When rhombohedral TiTaRu₄Al₂(112̄0) (#166) (film thickness 6.4 Å) is calculated with PBEsol, the calculated band gap is 0.00 eV.

When hexagonal Ag₃In(112̄0) (#187) (film thickness 7.7 Å) is calculated with PBE, the calculated band gap is 0.00 eV.

When Sc2Al3InN6 (C2/m) is calculated with PBEsol, the calculated band gap is 2.10 eV.

When the (010) surface of NbW3 (Cmmm) (6.7 Å film) is calculated with PBEsol, the calculated band gap is 0.00 eV.

Experiment gives BiS2 (C2/m) an optical gap of 1.1 eV (at an unstated temperature, by UV-Vis-NIR spectroscopy). We ran WC on BiS2 (C2/m) and found that its calculated band gap is 1.05 eV.

Experimentally, bulk MgSiO3 (enstatite, Pbca) has a band gap of 8.8 eV (300 K, normal-incidence specular reflectance). When MgSiO₃ ilmenite(112̄0) (film thickness 4.7 Å) is calculated with LDA, the calculated band gap is 3.85 eV.

Experimentally, Rh2O3 (R-3c) has a band gap of 1.4 eV (I). We ran HSE06@PBE on α-Rh₂O₃ and found that its calculated band gap is 1.97 eV.

We ran WC on trigonal Ga₂AlP₃(112̄0) (#156) (film thickness 7.8 Å) and found that its calculated band gap is 1.26 eV.

In the lab, VMoO5 (P4/n) shows a band gap of 1.6 eV (photoacoustic spectroscopy). When VMoO5 (P4/n) is calculated with HSE06, the calculated band gap is 2.43 eV.

We ran PBE on cubic Y₃BiCl₁₂ (#229) and found that its calculated band gap is 3.73 eV.

We ran WC on rhombohedral Y₂ScAlO₆ (#146) and found that its calculated band gap is 4.58 eV.

Experimentally, MgSb2O6 (P42/mnm) has a band gap of 4.05 eV (powder, UV-vis diffuse reflectance). When MgSb2O6 (P42/mnm) is calculated with HSE03, the calculated band gap is 2.86 eV.

We ran PBE+D2 on trigonal Ni₂In₃(101̄0) (#164) (film thickness 11.5 Å) and found that its calculated band gap is 0.00 eV.

When orthorhombic Zn₂SSe(010) (#26) (film thickness 20.5 Å) is calculated with HSE06@PBE, the calculated band gap is 2.58 eV.

We ran PBE on Li2La2In11Ga (Fmm2) and found that its calculated band gap is 0.00 eV.

When monoclinic BiSbTe₃ (#8) is calculated with PBE0, the calculated band gap is 0.96 eV.